Computed values

Nb₃Se₅Cl₇ in P2₁/m, No. 11
functional: DFT-HSE06
remark: it relaxed far from the starting structure
calculated band gap: 2.24 eV
experiment: band gap 1.49 eV (monoclinic, 300 K)

α-Sb₂O₃
functional: DFT-r2SCAN
energy of formation: -1.41 eV per atom
experiment: formation enthalpy -716.1 kJ/mol (cubic, 298 K)

β-CdTeO3 in Pnma
functional: DFT-PBE
volume: 15.8 Å³ per atom
experiment: volume 14.95 Å³/atom (293 K, diffraction)

PrB₆ in Pm-3m, No. 221
functional: BLYP
energy of formation: -0.48 eV per atom

TlAsSe₂ in P2₁/c, No. 14, geometry from r2SCAN plus rVV10 nonlocal correlation
functional: CAM-B3LYP
calculated band gap: 3.88 eV

Tb₄GaSbS₉ in Aea2, No. 41
functional: AM05
lattice constant a: 13.402 Å
lattice constant b: 13.676 Å
lattice constant c: 14.028 Å
experiment: a = 13.53, b = 13.85, c = 14.05 Å (293 K, diffraction, on the paper's own axes)

Ta₃N₅ in Cmcm, No. 63
functional: DFT (LDA)
calculated band gap: 1.10 eV

CoCO₃ in R-3c, No. 167
functional: DFT-r2SCAN
bulk modulus: 136 GPa
experiment: bulk modulus 125 GPa (calcite structure, powder, 300 K, high-pressure energy-dispersive XRD)

o-SiP, geometry from r2SCAN plus rVV10 nonlocal correlation
functional: PBEsol with ACBN0's U's
calculated band gap: 1.31 eV
experiment: band gap 1.71 eV

Be₂SiO₄ in R-3, No. 148
functional: vdW-DF2
isotropic shear modulus: 98.6 GPa
isotropic Young's modulus: 248 GPa
isotropic Poisson's ratio: 0.259
elastic constant C11: 307 GPa
elastic constant C12: 124 GPa
elastic constant C13: 78.9 GPa
experiment: shear modulus 98.9 GPa (phenacite, single crystal, 298 K, isotropic average), C11 341.9 GPa (phenacite, single crystal, 298 K), C12 148 GPa, C13 136 GPa

Cr₂GaC in P6₃/mmc, No. 194
functional: vdW-DF2
energy of formation: 0.04 eV per atom

zincblende BSb
functional: DFT-r2SCAN
volume: 18.1 Å³ per atom

hedenbergite (CaFeSi₂O₆)
functional: BEEF-vdW
bulk modulus: 97 GPa
experiment: bulk modulus 119 GPa (hedenbergite, K' assumed 4, DAC powder XRD)

spinel ZnCr₂Se₄, at the r²SCAN equilibrium geometry
functional: PBEsol with its own U and V
calculated band gap: 0.16 eV
experiment: band gap 1.28 eV (cubic normal spinel, single crystal, 300 K, optical)

spinel MnFe₂O₄ in Fd-3m, No. 227
functional: DFT-r2SCAN
elastic constant C66: 82.7 GPa

CrB-type NiB
functional: rev-vdW-DF2
lattice constant a: 2.941 Å
lattice constant b: 7.338 Å
lattice constant c: 2.975 Å
experiment: a = 2.925, b = 7.396, c = 2.966 Å (diffraction, on the paper's own axes)

stannite Cu₂CoSnS₄, at the r²SCAN equilibrium geometry
functional: G0W0@r2SCAN+U
calculated band gap: 1.07 eV

cubic SiP₂
functional: vdW-DF-cx
calculated band gap: 0.00 eV
experiment: SiP2 (Pnma): optical gap 2.06 eV (5.5 K, A-exciton photoluminescence)

Dy-211 (BaDy₂CuO₅)
functional: DFT-HSE06
volume: 13.6 Å³ per atom
experiment: volume 13.81 Å³/atom (diffraction)

Na₂IrO₃ in C2/m, No. 12
functional: rev-vdW-DF2
volume: 11.4 Å³ per atom

rocksalt HfN
functional: vdW-DF-cx
elastic constant C33: 645 GPa
elastic constant C44: 117 GPa
elastic constant C66: 117 GPa
experiment: C44 150 GPa (rock salt)

columbite-type MgNb₂O₆
functional: HSE06+D3
volume: 11.0 Å³ per atom
experiment: volume 11.31 Å³/atom (diffraction)

L12 NbRh₃
functional: HSE06+D3
volume: 13.7 Å³ per atom
experiment: volume 14.34 Å³/atom (diffraction)

normal spinel MgAl₂O₄
functional: PBE0
remark: of the electrons alone, at long wavelengths
refractive index: 1.69
birefringence: 0.000
experiment: refractive index 1.72 (cubic spinel, ceramic)